DFT results

* Si2N2O (space group Cmc21): PET-OMAD-S (machine-learned potential) mean lattice thermal conductivity at 300 K 66.03 W/(m K), mean lattice thermal conductivity at 300 K with a single isotope of each element 67.01 W/(m K)
* antifluorite Sr2Si: PET-OMAD-S (machine-learned potential) formation energy -0.37 eV/atom; vs expt.: Sr2Si (Pnma): formation enthalpy = -119.1 kJ/mol (powder, 298 K, Knudsen effusion mass spectrometry and weight loss)
* orthorhombic perovskite BiInO3 (space group #33), (010) biaxial strain, ε = +1.5%: r2SCAN energy relative to the unstrained cell 3.373 meV/atom, mean in-plane stress, positive in tension 2.499 GPa
* ordered Mg0.25Zn0.75S (space group #215), (001) biaxial strain, ε = -3%: PBEsol volume 19.5 Å³/atom
* Sn4Ge3Pb3 (space group #160): HSE06 formation energy 0.16 eV/atom
* 3R-MoSe2: GFN1-xTB (tight binding) (remark: doubtful: it relaxed to a cell whose proportions differ from the given one's by over 8%) volume 20.2 Å³/atom
* MoNiAl (space group Imma): HSE06 computed band gap 0.00 eV
* TiNbCoSi2 (space group #119), pressurized to 7.5 GPa: SevenNet-0 (machine-learned potential) volume 14.5 Å³/atom
* ZrNbAs (space group #139), (001) biaxial strain, ε = -1.6%: r2SCAN computed band gap 0.00 eV
* Mg2AgZn3 (space group #166): PET-MAD-S 1.6 (machine-learned potential) volume 16.6 Å³/atom
* InSiS3 (space group #162), (0001) biaxial strain, ε = -1%: PET-MAD-S 1.6+D3(BJ) (machine-learned potential) (remark: without LO-TO splitting) highest zone-center phonon frequency 608 cm-1
* La2ZnGa (space group #123): r2SCAN density 6.413 g/cm³, mean distance to the nearest neighbour 3.254 Å, lattice constant a 3.743 Å, lattice constant c 7.630 Å, mean distance from the Zn site to its 8 nearest neighbours 3.280 Å
* PbSe (space group #166): LDA (remark: doubtful: it relaxed to a cell whose proportions differ from the given one's by over 8%) lowest optical phonon at the zone centre (negative if imaginary) 39.90 cm⁻¹
* ordered Rb2S0.5Se0.5 (space group #123), (001) biaxial strain, ε = -1%: PBEsol lowest optical phonon at the zone centre (negative if imaginary) 49.38 cm⁻¹, mean electronic relative permittivity 3.350, long-wavelength refractive index (mean over directions) 1.830, birefringence (extraordinary less ordinary index) 0.003
* Mg6TeS5 (space group #6): vdW-DF-cx volume 25.0 Å³/atom
* ZrNi2Al (space group #194): MACE-MPA-0 (machine-learned potential) lowest optical phonon at the zone centre (negative if imaginary) 112.7 cm⁻¹
* Cu2CdSnS2Te2 (space group #42): PET-OMat-S (machine-learned potential) shear modulus (Hill average) 19.64 GPa, Young's modulus (Hill average) 52.26 GPa, highest zone-centre vibration of the computed cell 272.5 cm⁻¹, Poisson's ratio (Hill average) 0.330, longitudinal speed of sound in a polycrystal 3.794 km/s, transverse speed of sound in a polycrystal 1.910 km/s
* YOs2P2 (space group #139): SG4 formation energy -0.84 eV/atom
* Sc2Ti2O7 (space group #12): evGW0@PBEsol computed band gap 6.51 eV
* NbRuMo4 (space group #35): TPSS net magnetic moment 0.12 μB/atom
* Mo5Pt (space group Cmmm), on the lattice of V5Pt: HSE06 density of states within about 0.2 eV of the Fermi level 0.698 states/eV per atom
* IrAl (space group #123): LDA density of states within about 0.4 eV of the Fermi level 0.351 states/eV per atom
* Ag2CuAl3 (space group #164), lattice fixed to that of Pd2CuAl3: LDA computed band gap 0.00 eV
* TiIrCoAl (space group F-43m), at 8 GPa: r2SCAN density of states within about 0.2 eV of the Fermi level 0.263 states/eV per atom, mean Fermi velocity 4.612 10⁵ m/s, spin polarisation near the Fermi level 99.97 %, largest spin moment on one atom 1.238 μB